Ga3AsS3 (space group Amm2) by r2SCAN meta-GGA → volume 22.5 Å³ per atom
hexagonal LiBeSi (space group P63/mmc) by DFT (PBEsol) → formation energy -0.03 eV per atom
monoclinic CsAlP2O7 (space group P21/c) by r2SCAN+rVV10 → density 3.83 g/cm³, energy above competing phases -24 meV/atom, cohesive energy 5.62 eV/atom
Ga2GeO5 (space group C2/c) by r2SCAN meta-GGA → volume 9.5 Å³ per atom
HBTeO4 (space group P1) by HSE06 hybrid DFT → calculated least direct gap 5.32 eV
thiospinel CuIr2S4 by r2SCAN meta-GGA → formation energy -0.49 eV per atom
layered Li2MnO3 (space group C2/m) by r2SCAN meta-GGA → volume 8.2 Å³ per atom; vs experiment: volume 8.32 Å³/atom (diffraction)
monoclinic AsTeCl (space group C2/m) by r2SCAN meta-GGA → field gradient Vzz at Cl -5.94 10²¹ V/m², asymmetry η of the gradient at Cl 0.41, quadrupole resonance frequency of ³⁵Cl 6.03 MHz, quadrupole coupling of ³⁵Cl 11.73 MHz
trigonal Sn2Sb2Te3Se2 (space group P-3m1) by r2SCAN+rVV10 → calculated least direct gap 0.48 eV
hexagonal BaHgO2 (space group P6322) by r2SCAN meta-GGA → magnetic moment 0.00 μB per atom
orthorhombic K4BaSi3O9 (space group Ama2) by r2SCAN meta-GGA → volume 15.9 Å³ per atom
orthorhombic Cs3AgTe2 (space group Cmcm) by r2SCAN meta-GGA → magnetic moment 0.00 μB per atom
trigonal PbHgSeS (space group P3m1) by HSE06+D3 → calculated least direct gap 1.54 eV, energy above competing phases 42 meV/atom
orthorhombic Ca2Hg (space group Pnma) by r2SCAN meta-GGA → spin polarisation of the current, negative for the minority spin 0.0 %, lowest plasma frequency of any direction 2.18 eV, highest plasma frequency of any direction 3.90 eV, resistivity times mean free path 22.7 10⁻¹⁶ Ω m², resistivity times mean free path, along the best axis 14.2 10⁻¹⁶ Ω m², resistivity times mean free path, along the worst axis 33.8 10⁻¹⁶ Ω m²
La4MgO6Te (space group P4/mmm) by r2SCAN, averaged at 300 K → mean hole mass 0.70 mₑ
monoclinic KSnH3 (space group Cm) by r2SCAN+rVV10 → density 2.67 g/cm³, cohesive energy 2.38 eV/atom
tetragonal Ce2N2Te (space group I4/mmm) by r2SCAN meta-GGA → magnetic moment 0.00 μB per atom
monoclinic Y3InSb4O16 (space group P2/c) by r2SCAN meta-GGA → electron effective mass 0.51 electron masses
orthorhombic ordered In0.5Ga0.5Cl2 (space group Pnna) by an independent-particle absorption spectrum (r2SCAN+rVV10, shifted to HSE06's gap) → birefringence at 589 nm 0.047, refractive index at 589 nm 1.93, calculated height of the onset of absorption above the band gap 0.29 eV
orthorhombic La2SnSe4 (space group I212121) by r2SCAN+rVV10 → volume 26.8 Å³ per atom
RbIrS2 (space group R-3m) by r2SCAN+rVV10 → magnetic moment 0.00 μB per atom
tetragonal SmBiV2O8 (space group I-4m2) by DFT (PBEsol) → static dielectric constant 22.0
tetragonal CsRuIrAs2 (space group I-4m2) by DFT (PBEsol) → phonon-limited resistivity at 300 K 25.3 μΩ cm
trigonal Li2LaTe2 (space group P-3m1) by r2SCAN meta-GGA → calculated band gap 0.00 eV